Calculated properties

NaYSSe (R3m, No. 160) by PBEsol (remark: without LO-TO splitting) -> top optical phonon 258 cm⁻¹
TiNbZn2 (P4/mmm, No. 123) by PET-OMAD-S (machine-learned potential) (remark: without LO-TO splitting) -> top optical phonon 272 cm⁻¹
CaMnSi2O6 (R-3, No. 148), -2% uniaxial strain along [11-20] by HSE06 (remark: without LO-TO splitting) -> top optical phonon 1102 cm⁻¹
Fe6SnGe (P4/mmm, No. 123) by r2SCAN (remark: without LO-TO splitting) -> top optical phonon 285 cm⁻¹
InCu (P63/mmc), at 5 GPa by r2SCAN (remark: without LO-TO splitting) -> top optical phonon 271 cm⁻¹
TaP (I4_1md, No. 109), -2.4% uniaxial strain along [001] by r2SCAN (remark: without LO-TO splitting) -> top optical phonon 420 cm⁻¹ [observed: unstrained TaP (I41md): highest zone-centre phonon 411 cm⁻¹ (single crystal, Raman at room temperature)]
LaAlSi (I41md) by PBEsol (remark: without LO-TO splitting) -> top optical phonon 425 cm⁻¹ [observed: highest zone-centre phonon 422 cm⁻¹ (body-centered tetragonal, LaPtGe-type, single crystal, 300 K, polarized Raman spectroscopy)]
VMo (Cmmm) by PET-OMAD-S (machine-learned potential) (remark: without LO-TO splitting) -> top optical phonon 274 cm⁻¹
CdSe (P4_2/mnm, No. 136) by PBEsol (remark: without LO-TO splitting) -> top optical phonon 195 cm⁻¹
Sn2CGe (P6_3mc, No. 186), -3.6% biaxial strain in the (10-10) plane, other dimensions held by r2SCAN (remark: without LO-TO splitting) -> top optical phonon 594 cm⁻¹
CaSc2ZrO6 (R3, No. 146), at 2.5 GPa by PBEsol (remark: without LO-TO splitting) -> top optical phonon 664 cm⁻¹
Ba3SiO (Imma) by PBEsol (remark: without LO-TO splitting) -> top optical phonon 310 cm⁻¹
Fe2CuAl3 (P4/mmm, No. 123), +0.75% uniaxial strain along [110] by PBEsol (remark: without LO-TO splitting) -> top optical phonon 381 cm⁻¹
AgAuO2 (Pmmm, No. 47) by MACE-MPA-0 (machine-learned potential) (remark: without LO-TO splitting) -> top optical phonon 515 cm⁻¹
Nb8AsP7 (Cmm2, No. 35), +1.6% biaxial strain in the (010) plane by PBEsol (remark: without LO-TO splitting) -> top optical phonon 395 cm⁻¹
Ag3Tl2BiO6 (C2/m, No. 12), +1.6% biaxial strain in the (100) plane by PBEsol (remark: without LO-TO splitting) -> top optical phonon 519 cm⁻¹
CuP2 (P2_1/c, No. 14) by PBEsol (remark: without LO-TO splitting) -> top optical phonon 488 cm⁻¹ [observed: CuP2 (monoclinic, P21/c): highest zone-centre phonon 496 cm⁻¹ (film, 300 K, Raman)]
Y2In2GaN5 (R-3m, No. 166) by r2SCAN (remark: without LO-TO splitting) -> top optical phonon 599 cm⁻¹
Ti3Ru2Ga (P4/mmm, No. 123), on the lattice of Ti3Fe2Ga by HSE06 (remark: without LO-TO splitting) -> top optical phonon 364 cm⁻¹
Ti3Pd5 (P4/mmm, No. 123), -1.6% biaxial strain in the (110) plane by PET-MAD-S 1.6 (machine-learned potential) (remark: without LO-TO splitting) -> top optical phonon 247 cm⁻¹
Cd2SnO4 (C2/m, No. 12) by PBEsol (remark: without LO-TO splitting) -> top optical phonon 625 cm⁻¹
SiTe (Cmc2_1, No. 36) by HSE06+D3(BJ) (remark: without LO-TO splitting) -> top optical phonon 548 cm⁻¹
PbCd3Se2S2 (C2, No. 5), +3% shear strain between [001] and [010] by r2SCAN (remark: without LO-TO splitting) -> top optical phonon 286 cm⁻¹
rhombohedral Ba2BiSbO6 by r2SCAN (remark: without LO-TO splitting) -> top optical phonon 685 cm⁻¹